Computed values

We ran BLYP+D3 on CaSrGe (F-43m) and found that its formation energy is -0.75 eV/atom. We ran r²SCAN on AlBP$_{2}$ (P3m1, no. 156) (under uniaxial strain of +1% in the [1$\bar{1}$00] direction) and found that its strain energy E$_{s}$ is 0.916 meV atom⁻¹ and its longitudinal stress in uniaxial tension (+) or compression (−) is 1.878 GPa. When Ga$_{2}$AlN$_{3}$ (I$\bar{4}$m2, no. 119) (-0.75% (110) biaxial strain) is calculated with r²SCAN, the (110) out-of-plane strain is 0.802 %. We ran PBEsol on MgZnSe2 (P3m1) (at 4.5 GPa) (remark: without LO-TO splitting) and found that its highest phonon wavenumber at q = 0 (without LO–TO splitting) is 323 1/cm. We ran vdW-DF2 on Zn$_{2}$Si (Fm$\bar{3}$m, no. 225) and found that its volume per atom is 19.3 Å³ per atom. We ran PBEsol on Al$_{3}$P$_{2}$As (P$\bar{4}$m2, no. 115) (remark: without LO-TO splitting) and found that its highest phonon wavenumber at q = 0 (without LO–TO splitting) is 462 1/cm. We ran LDA on Te$_{4}$Sb$_{3}$AsCl$_{4}$ (Cm, no. 8) and found that its harmonic mean of the directional hole effective masses is 0.436 m0. When AuAsO$_{2}$ (P2$_{1}$/m, no. 11) (+1.6% (001) biaxial strain) is calculated with DD-RSH-CAM, the calculated bandgap energy is 2.75 eV. When CsCdHgGaSe$_{4}$ (C2, no. 5) is calculated with LDA, the harmonic mean of the directional hole effective masses is 0.688 m0. When MgCd$_{2}$Zn$_{3}$O$_{6}$ (R3, no. 146) is calculated with HSE06, the calculated bandgap energy is 2.25 eV. We ran PBEsol on TiAgAl2 (Fm-3m) and found that its density of electronic states g(E) within roughly 0.2 eV on either side of the Fermi level is 0.858 states/eV per atom, its average Fermi velocity is 2.785 10⁵ m/s, its modulus of rigidity (Hill average) is 31.17 GPa, its Hill Young's modulus E$_{H}$ is 85.37 GPa, its single-crystal elastic constant C11 is 129.7 GPa and its single-crystal elastic constant C12 is 98.53 GPa. We ran MACE-MPA-0 (machine-learned potential) on ordered Mg$_{0.2}$Cd$_{0.4}$Hg$_{0.4}$Se (I$\bar{4}$m2, no. 119) (under uniaxial strain of -1.2% in the [110] direction) and found that its lowest Γ-point phonon frequency excluding acoustic modes (imaginary reported as negative) is 16.54 1/cm. When ScZr2 (I4/mmm) is calculated with optB86b-vdW (remark: doubtful), the average Fermi velocity is 2.464 10⁵ m/s. When cesium tetrafluoroaluminate (P4/mmm, no. 123) is calculated with PBEsol, the volume per atom is 15.0 Å³ per atom. When CsAlF4 (P-62m) is measured, the volume is 16.12 Å³/atom (diffraction). We ran PBEsol on In2Ga2PSbAs2 (Pm) and found that its lowest Γ-point phonon frequency excluding acoustic modes (imaginary reported as negative) is 49.14 1/cm. We ran HSEsol on YTiNb$_{2}$Ge$_{2}$ (P4mm, no. 99) (cell parameters taken from YScNb$_{2}$Ge$_{2}$) and found that its density of electronic states g(E) within roughly 0.2 eV on either side of the Fermi level is 0.617 states/eV per atom. We ran r2SCAN+D3(BJ) on silver aluminum selenide (P3m1, no. 156) and found that its formation energy is -0.64 eV/atom. We ran r²SCAN on HfPtNiZn (F-43m) and found that its lattice constant a is 6.222 Å, its density ρ is 13.72 g/cc, its mean nearest-neighbor separation is 2.694 Å, its shortest Ni–neighbor distance in the first coordination shell is 2.694 Å and its maximum first-shell Ni–neighbour separation r$_{max}$ is 2.694 Å. We ran LDA on rock-salt SnTe (Fm-3m) and found that its calculated bandgap energy is 0.00 eV. Experimentally, SnTe (Fm-3m) has a band gap of 0.18 eV (rock salt). When CN2Ta2W (Amm2) is calculated with LDA (remark: doubtful: it includes the strain energy of another functional's geometry), the formation energy is -1.09 eV/atom. We ran LDA on Ti$_{6}$AlIn$_{2}$N$_{3}$ (C2/m, no. 12) (remark: doubtful: it includes the strain energy of another functional's geometry) and found that its formation energy is -1.32 eV/atom. When Cr2Mn3Al (P4/mmm) (+1.5% biaxial strain in the (001) plane) is calculated with MACE-MPA-0 (machine-learned potential), the strain energy E$_{s}$ is 4.979 meV atom⁻¹ and the mean biaxial stress (tension positive) is 4.444 GPa. When NiSnO$_{2}$ (P6$_{3}$/mmc, no. 194) is calculated with PBEsol+DMFT (remark: not the ground state), the largest screened d-shell local moment in the paramagnetic phase is 1.817 Bohr magnetons and the largest instantaneous d-electron local moment is 1.871 Bohr magnetons. We ran PBEsol on zinc germanium phosphide (P$\bar{4}$m2, no. 115) and found that its volume per atom is 19.6 Å³ per atom. Measurements on ZnGeP2 (I-42d) find a volume of 20.05 Å³/atom (diffraction).